Computed values

monoclinic CaSrBa2O4 (#10), [100]–[010] shear strain: +1.8% | r2SCAN (remark: without LO-TO splitting) | highest phonon wavenumber at q = 0 (without LO–TO splitting): 438 1/cm
cubic Nb3ZrC4 (#221) | r2SCAN (remark: without LO-TO splitting) | highest phonon wavenumber at q = 0 (without LO–TO splitting): 646 1/cm
hexagonal BN (#187) | LDA (remark: without LO-TO splitting) | highest phonon wavenumber at q = 0 (without LO–TO splitting): 1382 1/cm [observed: BN (hexagonal layered (h-BN), P63/mmc): highest zone-centre phonon = 1365 cm⁻¹ (powder, Raman spectroscopy)]
rhombohedral GaCo3Mg2 (#166), under biaxial strain of -2% in the (0001) plane | SevenNet-l3i5 (machine-learned potential) (remark: without LO-TO splitting) | highest phonon wavenumber at q = 0 (without LO–TO splitting): 328 1/cm
Ti3WAl4 (C2/m) | PBEsol (remark: without LO-TO splitting) | highest phonon wavenumber at q = 0 (without LO–TO splitting): 357 1/cm
monoclinic NiPtSe4 (#10), in the unit cell of PtNiS4 | HSE06+D3(BJ) (remark: without LO-TO splitting) | highest phonon wavenumber at q = 0 (without LO–TO splitting): 341 1/cm
rhombohedral MoSe2 (#166) | r2SCAN+rVV10 (remark: without LO-TO splitting) | highest phonon wavenumber at q = 0 (without LO–TO splitting): 303 1/cm [observed: MoSe2 (2H, P63/mmc): highest zone-centre phonon = 353 cm⁻¹ (few layers, film, 2 layers, 300 K, confocal Raman)]
rhombohedral GdFClI (#160) | SevenNet-l3i5+D3(BJ) (machine-learned potential) (remark: without LO-TO splitting) | highest phonon wavenumber at q = 0 (without LO–TO splitting): 302 1/cm
tetragonal GaNi2Pd (#123), under biaxial strain of +0.8% in the (110) plane | PET-OMat-S (machine-learned potential) (remark: without LO-TO splitting) | highest phonon wavenumber at q = 0 (without LO–TO splitting): 247 1/cm
monoclinic In2Na6As3P (#8) | PBEsol (remark: without LO-TO splitting) | highest phonon wavenumber at q = 0 (without LO–TO splitting): 263 1/cm
orthorhombic VCdO3 (#63) | PBEsol (remark: without LO-TO splitting) | highest phonon wavenumber at q = 0 (without LO–TO splitting): 943 1/cm
monoclinic NS (#14), under 1.5 GPa pressure | r2SCAN+D3(BJ) (remark: without LO-TO splitting) | highest phonon wavenumber at q = 0 (without LO–TO splitting): 963 1/cm
GaAlS2Se (Cm), +1% biaxial strain in the (100) plane, other dimensions held | PBEsol (remark: without LO-TO splitting) | highest phonon wavenumber at q = 0 (without LO–TO splitting): 483 1/cm
hexagonal PtMn3 (#194), in the unit cell of Mn3Pb | r2SCAN (remark: without LO-TO splitting) | highest phonon wavenumber at q = 0 (without LO–TO splitting): 199 1/cm
orthorhombic SnBePAs (#24) | PET-OMat-S (machine-learned potential) (remark: without LO-TO splitting) | highest phonon wavenumber at q = 0 (without LO–TO splitting): 542 1/cm
monoclinic YBS3 (#12), +2.25% biaxial strain in (001), no Poisson relaxation | HSE06 (remark: without LO-TO splitting) | highest phonon wavenumber at q = 0 (without LO–TO splitting): 682 1/cm